{"formula": "Ag2BaS4Sn", "sg": "No. 23", "xc": "HSE06", "minimum vertical separation between the two lowest conduction bands near the CBM (HSE06, up to 5 eV) [eV]": 1.58}
{"formula": "CoFeHo(101) surface", "sg": "No. 74", "xc": "r2SCAN", "surface energy [J/m^2]": 1.7}
{"formula": "Br6FeIr", "sg": "No. 5", "case": "temperature: 300, mass of: Ir, mass: 117.0", "xc": "Boltzmann equation in r2SCAN+U+rVV10, with Ir's mass set to 117", "mean relative phonon linewidth at 300 K (BTE, r2SCAN+U, one element's mass changed) [%]": 1.28, "interband tunnelling share of the lattice thermal conductivity at 300 K (Boltzmann equation, r²SCAN+U, modified mass for one element) [%]": 1.84, "relative contribution of four-phonon processes to the scattering of heat-carrying modes at 300 K, from the r²SCAN+U Boltzmann transport equation with the atomic mass of one element modified [%]": 8.6, "mean free path Λ50 at which the normalised cumulative κ_lat reaches 0.5 (r²SCAN+U BTE, one element's mass modified, T = 300 K) [nm]": 29.7}
{"formula": "BeTe4Zn3", "sg": "No. 215", "xc": "G0W0 with spin-orbit coupling", "calculated bandgap energy [eV]": 2.9}
{"formula": "calcium iridate (CaIrO3)", "sg": "No. 62", "xc": "r2SCAN", "difference in reflectivity between polarization directions at a wavelength of 633 nm [points]": 1, "average interband ε2 from 800 to 2500 nm": 6.9, "mean absorption cross section per unit volume of a small sphere in water at wavelengths from 700 to 1350 nm [μm² per μm³]": 11.9, "mean absorption cross section per unit volume of a small sphere in water at wavelengths from 400 to 700 nm [μm² per μm³]": 10.5}
{"formula": "InNi2O4", "sg": "No. 227", "xc": "r2SCAN, for the best-conducting or the mean polarisation", "lowest plasmon resonance energy (max-conductivity or avg. polarization) [eV]": 1.14}
{"formula": "Ba2HfO4", "sg": "No. 139", "xc": "r2SCAN+rVV10", "cell volume per atom [Å³/atom]": 17}
{"formula": "Er2O4Sr", "sg": "No. 62", "xc": "r2SCAN", "theoretical density [g/cm3]": 8.13, "formation energy ΔEcp relative to the most competing phases [meV per atom]": -17}
{"formula": "Al3AuTa2", "sg": "No. 194", "xc": "G0W0@r2SCAN", "inelastic lifetime τ of 2 eV electrons in the G0W0 approximation [fs]": 10.0, "inelastic mean free path (IMFP) of 2 eV electrons from G₀W₀ [nm]": 4.0, "inelastic mean free path (IMFP) of 5 eV electrons from G₀W₀ [nm]": 1.1, "quasihole lifetime at 2 eV from one-shot GW [fs]": 7.1, "G0W0 hole inelastic mean free path at 2 eV [nm]": 2.41}
{"formula": "FeSbSe", "sg": "P21/c", "case": "(100) surface, no spin", "xc": "r2SCAN+rVV10", "surface energy [J/m^2]": 1.3}
{"formula": "AuOSc3", "sg": "No. 74", "case": "temperature: 300", "xc": "Boltzmann equation in r2SCAN", "remark": "without scattering by electrons; metallic, and in good metals electrons carry most of the heat; the lattice part leaves out scattering by electrons, so may be too high", "orientationally averaged κ_lat at 300 K from r2SCAN [W/(m·K)]": 5.31, "lattice contribution to the thermal conductivity along the least conducting axis at 300 K, calculated by solving the BTE with the r²SCAN functional [W/(m·K)]": 4.81, "ratio of maximum to minimum directional lattice thermal conductivity at 300 K from the Boltzmann transport equation with the r2SCAN functional": 1.17}
{"formula": "CdS2Zn", "sg": "No. 115", "xc": "TASK", "TASK-calculated energy separation between the lowest direct gap and the fundamental gap [eV]": 0.00}
{"formula": "GaInP2S8", "sg": "No. 16", "xc": "HSE06+D3", "remark": "with a line 87% as strong at 420 cm⁻¹", "position of the strongest Raman peak between 150 and 450 cm⁻¹ (HSE06) [cm^-1]": 156}
{"formula": "AsCdPSi(102) surface", "sg": "No. 24", "xc": "r2SCAN", "VBM depth below vacuum [eV]": 5.4}
{"formula": "RbSH", "sg": "P21/m", "xc": "G0W0@r2SCAN (with r2SCAN's spin-orbit coupling added)", "calculated G0W0+SOC direct band gap [eV]": 5.77, "calculated difference between the direct and fundamental band gaps (G0W0+SOC) [eV]": 0.00}
{"formula": "Y2GeI2", "sg": "R-3m", "xc": "HSE06", "calculated bandgap energy [eV]": 0.6}
{"formula": "α-copper(II) iodate", "xc": "Boltzmann equation in the hybrid HSE06", "relative weight of the Wigner coherence term in κ_lat at 300 K (BTE with the HSE06 hybrid functional) [%]": 24.69, "HSE06-BTE average phonon linewidth normalized by frequency at 300 K [%]": 3.78}
{"formula": "Pb2Pt3Te2", "sg": "No. 59", "xc": "r2SCAN, from the optical spectrum", "Drude plasma frequency [eV]": 3.01}
{"formula": "cadmium hydroxide (Cd(OH)2)", "sg": "No. 164", "xc": "DD-r2SCANH with spin-orbit coupling", "calculated bandgap energy [eV]": 5.0, "observed": "Cd(OH)2 (P-3m1): band gap = 4.45 eV (nanostructure, 40 nm, optical absorption)"}
{"formula": "Nb2Sb24O41", "sg": "P222", "xc": "HSE06", "calculated electronic band gap Eg with SOC included [eV]": 2.85}
{"formula": "chalcopyrite silver gallium telluride", "xc": "Boltzmann equation in r2SCAN", "fraction of the phonon thermal conductivity carried by interband tunneling at 300 K (r2SCAN BTE) [%]": 5.01, "ratio of maximum to minimum directional lattice thermal conductivity at 300 K from the Boltzmann transport equation with the r2SCAN functional": 1.02, "lattice contribution to the thermal conductivity along the least conducting axis at 300 K, calculated by solving the BTE with the r²SCAN functional [W/(m·K)]": 1.69, "mean phonon Γ/ω (r2SCAN, 300 K) [%]": 3.1, "r2SCAN BTE lattice thermal conductivity at 300 K, averaged over x, y and z [W/(m·K)]": 1.70, "observed": "thermal conductivity = 1 W/(m K) (chalcopyrite, 300 K)"}
{"formula": "HfIr2Zn(100) surface", "sg": "No. 225", "xc": "r2SCAN", "work function Φ [eV]": 4.1}
{"formula": "NiVO4", "sg": "C2/c", "xc": "r2SCAN+U", "ΔEf [eV per atom]": -1.7}
{"formula": "CaAu6Bi2", "sg": "P3m1", "xc": "r2SCAN", "ΔEf [eV per atom]": -0.3}
{"formula": "Ba2CoO3(001) surface", "sg": "No. 71", "xc": "r2SCAN+rVV10", "surface energy [J/m^2]": 0.6}
{"formula": "Na2NbO12PSi2Ti", "sg": "No. 9", "xc": "PBE0", "ε_inf": 3.09, "minimum optical phonon frequency at q = 0 [cm^-1]": 64, "frequency of the highest optical mode at the Γ point (LO–TO splitting included) [cm^-1]": 1243}
{"formula": "AlNi6W", "sg": "No. 123", "xc": "r2SCAN", "calculated bandgap energy [eV]": 0.0}
{"formula": "IO7VZn2", "sg": "No. 7", "xc": "Boltzmann equation in r2SCAN", "fraction of the phonon thermal conductivity carried by interband tunneling at 300 K (r2SCAN BTE) [%]": 28.00, "ratio of maximum to minimum directional lattice thermal conductivity at 300 K from the Boltzmann transport equation with the r2SCAN functional": 1.56, "lattice contribution to the thermal conductivity along the least conducting axis at 300 K, calculated by solving the BTE with the r²SCAN functional [W/(m·K)]": 1.26, "average relative linewidth ⟨Γ/ω⟩ at 300 K from the r2SCAN phonon Boltzmann equation [%]": 4.10, "orientationally averaged κ_lat at 300 K from r2SCAN [W/(m·K)]": 1.7}
{"formula": "manganese mononitride (MnN)", "sg": "No. 216", "xc": "r2SCAN", "total magnetic moment per atom [μ_B/atom]": 0.0}
{"formula": "Co4GaMn3(112) surface", "sg": "No. 139", "xc": "r2SCAN", "work function Φ [eV]": 4.1}
{"formula": "Ca4GeO6", "sg": "R-3c", "case": "(10-11) surface", "xc": "r2SCAN", "surface energy [J/m^2]": 1.2}
{"formula": "lithium ditungstate (Li2W2O7)", "sg": "No. 2", "xc": "HSE06", "ΔEf [eV per atom]": -2.2}